Simulation summary

We ran PET-MAD-S 1.6 (machine-learned potential) on KCu3S2 [C2/m] and found that its volume is 17.8 Å³/atom. Experiment gives it a volume of 18.23 Å³/atom (diffraction). We ran DFT-PBEsol on β-Sn [I41/amd] and found that its volume is 26.7 Å³/atom. As measured, Sn (I41/amd) has a volume of 27.05 Å³/atom (diffraction). We ran DFT (LDA) on CuAu-ordered Ga2SbAs [No. 115] and found that its volume is 24.9 Å³/atom. When strontium magnesium niobate (Sr3MgNb2O9) [No. 164] is calculated with MACE-MPA-0 (machine-learned potential), the volume is 13.3 Å³/atom.